Calculated properties

Calculations on GeSi₃O₈ in C2 ([100] axis strained uniaxially by -2.4%) with HSE06@PBE yield a calculated lowest direct band-gap energy E_dir of 6.566 eV.
With DFT-LDA, we obtain for CoNi₂Al₆ in P3̄m1 (constrained to the CoNi₂Si₆ lattice) a calculated bandgap of 0.00 eV.
With DFT-LDA, we obtain for SiIn in Fm3̄m a cell volume per atom of 20.9 Å³ per atom.
With DFT (PBEsol), we obtain for RuB₄ in Pnnm ([100] axis strained uniaxially by +1.2%) a mean density of states in a window of roughly ±0.2 eV centred on EF of 0.261 states/eV per atom.
With AM05, we obtain for PdPtGe2 in Pmc21 a total DOS at the Fermi energy of 0.289 states/eV per atom.
Calculations on AgGaSSe in I2₁2₁2₁ with PW91 yield a calculated lowest direct band-gap energy E_dir of 0.593 eV. Experiment gives AgGaSSe (alloy, I-42d) a band gap of 2.33 eV (nanostructure, UV-vis absorption edge extrapolation).
With r2SCAN meta-GGA, we obtain for Hg₆SSe₃Te₂ in P3m1 a theoretical density of 7.705 g/cm^3, a mean distance to the closest neighbouring atom of 2.684 Å, a lattice constant a of 4.438 Å, a c-axis length of 21.84 Å and a ⟨dNN⟩ (Hg site, 4-fold coordination) of 2.724 Å.
Calculations on LaRh₃B₂ in P6/mmm with MACE-MPA-0 (machine-learned potential) yield a ΔEf of -0.69 eV atom⁻¹.
With rev-vdW-DF2, we obtain for HfPtS₄ in P2/m a theoretical density of 6.840 g/cm^3, a mean distance to the closest neighbouring atom of 2.452 Å, a lattice constant a of 5.740 Å, a length of lattice vector b of 3.603 Å, a c-axis length of 5.895 Å and a β angle of the conventional unit cell of 92.14 deg.
Calculations on Fe2PS5 in Imma with PBEsol+U yield a magnetic moment of 0.03 Bohr magnetons per atom.
With r2SCAN meta-GGA, we obtain for Y₂InGaS₆ in P6̄m2 (P = 3 GPa) a lattice constant a of 4.178 Å, a c-axis length of 15.15 Å, a theoretical density of 4.022 g/cm^3, a mean distance to the closest neighbouring atom of 2.500 Å, a shortest S nearest-neighbour distance of 2.364 Å and a longest S–X distance (X = first-shell neighbor) of 2.754 Å.
Calculations on MnRuGa₃ in P4̄c2 with DFT (PBE) yield a max. atomic spin moment ms of 3.210 μB.